First-principles data

ordered Mg0.5Zn0.5SnO3 in R3, rhombohedral, (0001) biaxial strain, ε = -1.2%
functional: HSE06@PBE
calculated band gap: 3.9 eV

ordered GaP0.25As0.75 in Pc, monoclinic
functional: PBE0@PBE
calculated band gap: 2.3 eV
experiment: GaP0.25As0.75 (alloy, F-43m): band gap = 1.72 eV (film, photoluminescence)

ordered In1.5Ga0.5O3 in R3, rhombohedral
functional: PBE0@PBE
calculated band gap: 3.6 eV

Ga2SbAs in P3m1, P3m1 order with 12% unlike pairs
functional: hybrid DFT (HSE06)
remark: doubtful: the step to a band edge, which was taken from another method's bands, may not hold here
calculated band gap: 0.0 eV
experiment: GaAs0.5Sb0.5 (alloy, F-43m): band gap = 0.81 eV

ordered ZnSe0.2Te0.8 in I-4, tetragonal
functional: HSE06@PBE
calculated band gap: 2.2 eV

Cd2MgS3 in P3m1, trigonal, (0001) biaxial strain, ε = +1.2%
functional: HSE06@PBE
calculated band gap: 2.5 eV

CdHg2Se3 in P3m1
functional: hybrid DFT (HSE06)
calculated band gap: 0.3 eV

MoSSe in P-6m2, hexagonal
functional: GW (G0W0@PBE)
remark: doubtful
calculated band gap: 0.2 eV
experiment: MoSSe (Janus 1H monolayer, P3m1): optical gap = 1.75 eV (monolayer, 77 K, photoluminescence)